Crystal & Symmetry & Case & measured & Theory & Formation enthalpy [eV per atom] \\
\hline
CoMn & Pm-3m & - & - & r2SCAN & -0.12 \\
Co$_{2}$NbSi & I4/mmm & spin-paired calculation & - & r2SCAN & -0.24 \\
TaSiTe & P4/nmm & - & - & r2SCAN+rVV10 & -0.43 \\
BrC$_{3}$Ta$_{3}$Ti$_{2}$ & P-3m1 & - & - & r2SCAN+rVV10 & -0.93 \\
Ru3Sn3As4 & Im-3m & - & - & r2SCAN & -0.18 \\
K2PbI4 & I4/mmm & - & - & r2SCAN & -1.26 \\
Cs$_{3}$Cu$_{3}$Se$_{4}$ & Immm & - & - & r2SCAN & -0.75 \\
I$_{6}$MnTh & P-31m & - & - & r2SCAN+U+rVV10 & -1.15 \\
AlClO & Pca2$_{1}$ & - & AlClO (Pmmn): formation enthalpy = -794.8 kJ/mol (powder, 298 K, solution calorimetry) & r2SCAN+D4 & -2.65 \\
FePTa & Pnma & - & - & PBE & -0.86 \\
Hf$_{2}$O$_{6}$Zr & P-31m & - & - & r2SCAN+D4 & -3.53 \\
Al$_{2}$Rh$_{3}$Zn & P-3m1 & - & - & r2SCAN & -0.98 \\
Na$_{2}$O$_{3}$Ti & C2/c & - & Na2O3Ti (phase not stated): formation enthalpy = -380 kcal/mol, or -2.746 eV/atom (298 K) & r2SCAN & -2.66 \\
DyPtSi & P6$_{3}$/mmc & - & - & PBE & -1.14 \\
AlO$_{4}$Ta & C2/m & - & - & r2SCAN & -3.20 \\
GeTe & Pnma & - & GeTe (R3m): formation enthalpy = -33.5 kJ/mol & r2SCAN+D4 & -0.02 \\